Calculated properties

## AlCr3ZnMnSe8 [R3m, #160]
HSE12 results
calculated VBM–CBM gap: 1.55 eV

## ZnLiNaSe2(010) surface [C2/m, #12], film 8.1 angstroms in thickness
HSE12+SOC results
E_vac − E_CBM: 2.59 eV

## GaNiTi4N2 [P-6m2, #187]
PBEsol results
second-order elastic constant C33: 320.5 GPa
second-order elastic constant C44: 80.07 GPa
VRH Poisson's ratio: 0.287
aggregate compressional wave velocity VP: 7.155 km s⁻¹
aggregate shear-wave velocity VS: 3.914 km s⁻¹
ΘD (elastic): 565.8 K

## Ta6AlGe [Pm-3], As substituting for Ge, 1 in 4
r2SCAN+SOC results
ΔE_sub: -0.21 eV

## NiPd4(101) surface [I4/mmm, #139], film 8.1 angstroms in thickness
PBEsol results
surface energy: 2.09 J/m2

## Sn4Zn3CaSr2 [C222, #21], lanthanum-on-strontium substitution, on 1 of 6 sublattice sites
PET-OMat-S (machine-learned potential) results
ΔE_sub: -0.17 eV

## HfPo(001) surface [Fm-3m, #225], film 5.9 angstroms in thickness
PBEsol+SOC results
remark: doubtful
electronic DOS in a window of about ±0.2 eV centered on the Fermi energy: 0.963 states/eV per atom

## Ga2InZr2 [P4/mbm, #127], aluminum-on-gallium substitution, on 1 of 12 sublattice sites
HSE06 results
remark: doubtful: it includes the strain energy of another functional's geometry
ΔE_sub: 0.32 eV

## wurtz-stannite Cu2MgSiS4, rhodium-on-copper substitution, on 1 of 8 sublattice sites
PBEsol results
calculated widest gap in the density of states around EF: 0.904 eV
calculated highest occupied to lowest unoccupied eigenvalue gap: 0.192 eV
experiment: undoped Cu2MgSiS4 (Pmn21): band gap 3.2 eV (powder, UV/Vis/NIR diffuse reflectance)

## Sc3In5 [Cmmm], Al substituting for In (site 3 of 3), 1 in 20
optPBE-vdW results
remark: doubtful: it includes the strain energy of another functional's geometry
ΔE_sub: 0.04 eV

## RbFeSe2 [C2/c]
HSE06 results
calculated widest gap in the density of states around EF: 2.147 eV
calculated highest occupied to lowest unoccupied eigenvalue gap: 2.147 eV
highest spin moment of any atom: 3.736 μ_B
experiment: ordered moment 2.66 μB (for Fe, by neutron diffraction)

## orthorhombic perovskite NbSrO3(001) surface, film 8.5 angstroms in thickness
r²SCAN results
surface energy: 1.44 J/m2

## NaCa2AgBr6 [R3], Lu substituting for Ca (site 1 of 2), 1 in 6
PBEsol results
ΔE_sub: 2.20 eV

## NiV [Pmma, #51]
r²SCAN results
remark: doubtful: the cells may be in different spin or electronic states, so their differences needn't come from the stated change
electronic DOS in a window of about ±0.4 eV centered on the Fermi energy: 0.903 states/eV per atom

## IrV5(100) surface [Cmmm, #65], film 8.5 angstroms in thickness
PET-OMat-S (machine-learned potential) results
surface energy: 2.77 J/m2

## Hg2Zn5S6Se [Cm]
r²SCAN results
cell length a: 13.09 angstrom
unit cell dimension b: 3.911 angstrom
lattice constant c: 11.87 angstrom
lattice angle β of the conventional cell: 95.74 deg

## PtIrBa2Ge [P4/nmm, #129], neutral platinum vacancy defect, 30 atoms per supercell, pure elements as reference
HSE06 results
remark: doubtful: it includes the strain energy of another functional's geometry
formation energy E_f: 1.14 eV

## PtSnO4, neutral tin vacancy defect in a sheet, supercell size: 36 atoms
HSE06 results
thickness between the outermost atoms: 2.079 angstrom
mean radial displacement of the defect's first coordination shell (positive outward): 0.187 angstrom
maximum host-atom displacement: 0.289 angstrom

## AgTlO2 [R-3m], (11-20) surface, 8.6 Å film
r²SCAN results
E_vac − E_CBM: 5.15 eV

## ScVF6 [Fm-3m], neutral Sc vacancy, 32-atom cell
PBEsol results
electronic DOS in a window of about ±0.4 eV centered on the Fermi energy: 0.350 states/eV per atom
spin polarization ratio near the Fermi energy: 96.51 %
total magnetization of the cell: 5 μ_B
highest spin moment of any atom: 1.540 μ_B

## NbZr4N4(100) surface [I4/m, #87], film 7.1 angstroms in thickness
r2SCAN+D3(BJ)+SOC results
remark: doubtful: it includes the strain energy of another functional's geometry
surface energy: 2.55 J/m2

## SnPb4Se2STe2 [Amm2, #38]
r²SCAN results
crystallographic density Dx: 7.450 g cm⁻³
average nearest-neighbour interatomic distance: 2.977 angstrom
cell length a: 6.291 angstrom
unit cell dimension b: 6.292 angstrom
lattice constant c: 31.37 angstrom
mean bond length at the Se site for 6-fold coordination: 3.122 angstrom

## ordered Ru5Si0.5Ge0.5 [C2/m, #12]
WC results
electronic DOS in a window of about ±0.4 eV centered on the Fermi energy: 1.065 states/eV per atom

## Mn2MgO8, tungsten-on-manganese substitution in a sheet, on 1 of 6 sublattice sites
PBEsol results
remark: doubtful: the run may have ended in a false, metastable or unconverged electronic or spin state
highest spin moment of any atom: 0.349 μ_B